Simulation summary

Formula  Symmetry  Case  Theory  Remark  Result  expt.
BNbO4  F-43m  (001) biaxial strain, ε = -1%  HSE06  -  calculated band-gap energy 6.04 eV  -
Nb3AlCN  P-3m1  -  PBEsol  -  atomic volume 13.0 Å³/atom  -
PbHfO3  R3m  at 5 GPa  PBEsol  without LO-TO splitting  highest Γ-point phonon frequency 617 cm^-1  -
S  C2/m  -  LDA  -  atomic volume 21.4 Å³/atom  S (Fddd): volume = 25.76 Å³/atom (298 K, diffraction)
ZrMoGe4  Cmmm  using the WMoGe4 cell parameters  LAK  -  D(E) averaged from about 0.2 eV below to about 0.2 eV above E_F 0.326 states/eV per atom  -
Mg4LaAg  P4/mmm  -  r²SCAN-L  -  calculated band-gap energy 0.00 eV  -
YPtAuAg  I-4m2  -  r²SCAN+rVV10  -  formation energy per atom -0.68 eV per atom  -
Cu2CdGeS2Se2  Fmm2  -  SevenNet-l3i5 (machine-learned potential)  -  atomic volume 22.1 Å³/atom  -
MgHg2ZnTe4  P-4m2  -  r²SCAN  -  calculated band-gap energy 0.74 eV  -
Cu2Sb-type MnAlGe  P4/nmm  -  PBEsol  without LO-TO splitting  highest Γ-point phonon frequency 337 cm^-1  -
orthorhombic SiS2  -  -  DD-r²SCANH  -  calculated minimum vertical band gap 5.243 eV  -
Nb2W5  R-3m  -  PET-OMAD-S (machine-learned potential)  -  wavenumber of the lowest-lying optical phonon at the Brillouin zone centre (negative if imaginary) 125.1 cm^-1  -
LaIn2O4I  P4/mmm  -  HSE06  -  average electron effective mass 0.17 m0  -
Cd6Te3S2Se  Cm  -  PBEsol  -  Γ-point frequency of the computational cell's topmost phonon branch 262.6 cm^-1; energy relative to the composition-weighted average of Cd6S5Se and Cd6Te5Se in their P31m forms 16.13 meV atom⁻¹  -
ScMoC2  P63/mmc  -  PBEsol  -  formation energy per atom -0.46 eV per atom  -
Hf2N  Pnnm  -  HSE06  -  D(E) averaged from about 0.2 eV below to about 0.2 eV above E_F 0.305 states/eV per atom  -
Ta2NbWRu2  Cmmm  -  HSE12s  -  calculated band-gap energy 0.00 eV  -
MgCdSe2  Cm  -  HSE06  -  Γ-point frequency of the computational cell's topmost phonon branch 290.2 cm^-1; energy relative to the composition-weighted average of CdSe and MgSe in their F-43m forms 1.329 meV atom⁻¹  -
white tin (Sn)  -  +1.5% [100] uniaxial strain  r²SCAN+rVV10  -  D(E) averaged from about 0.2 eV below to about 0.2 eV above E_F 0.439 states/eV per atom; average Fermi velocity 13.34 10⁵ m/s; strain-induced change in total energy 0.905 meV atom⁻¹; uniaxial stress (tension positive) 0.856 GPa  -
AlBAs2  P-4m2  -1.6% [001] uniaxial strain  LDA  -  strain-induced change in total energy 2.284 meV atom⁻¹; uniaxial stress (tension positive) -2.483 GPa  -
MgCd3Te4  P3m1  -  PET-OMat-S (machine-learned potential)  -  wavenumber of the lowest-lying optical phonon at the Brillouin zone centre (negative if imaginary) 23.61 cm^-1  -
LaRh2Zn2B  P4/mmm  -  HSE12s  -  D(E) averaged from about 0.2 eV below to about 0.2 eV above E_F 0.272 states/eV per atom  -
Nb3MoO6  R3  -  r²SCAN+D3(BJ)  -  atomic volume 11.2 Å³/atom  -
FeTaF6  Fm-3m  -  LDA  -  D(E) averaged from about 0.2 eV below to about 0.2 eV above E_F 0.582 states/eV per atom; spin polarisation of the electronic states near the Fermi level -99.98 %; maximum atom-resolved spin moment 3.335 μB  -
Al5PSb4  R3m  at 1.5 GPa  PET-OMAD-S+D3(BJ) (machine-learned potential)  -  atomic volume 25.8 Å³/atom  -
CuIn  C2/m  -  PBEsol  -  avg. NN distance at the Cu site (9 neighbors) 2.700 angstrom  -
CsZnBiF6  P312  -  HSE06  -  atomic volume 21.4 Å³/atom  -
PbCO2Cl  C2/m  -  PBEsol  -  atomic volume 16.1 Å³/atom  -
Ga4PAs2Sb  R3m  -  HISS+SOC  -  average electron effective mass 0.10 m0  -
YSc2AlO6  R3  -  LDA  doubtful: it includes the strain energy of another functional's geometry  energy relative to the composition-weighted average of YSc3O6 and YAl3O6 in their R-3 forms 12.96 meV atom⁻¹  -
Ti2W  I4/mmm  +3% biaxial strain in the (001) plane, other dimensions held  r²SCAN  without LO-TO splitting  highest Γ-point phonon frequency 266 cm^-1  -
MgTiIrGa  F-43m  -1% uniaxial strain along [111]  PBEsol on HSE06 bands + SOC  -  μ_h (300 K, directional average) 89.63 cm² V⁻¹ s⁻¹; hole mobility parallel to the applied stress at 300 K 100.1 cm² V⁻¹ s⁻¹; average μ_h normal to the stress axis at 300 K 84.38 cm² V⁻¹ s⁻¹  -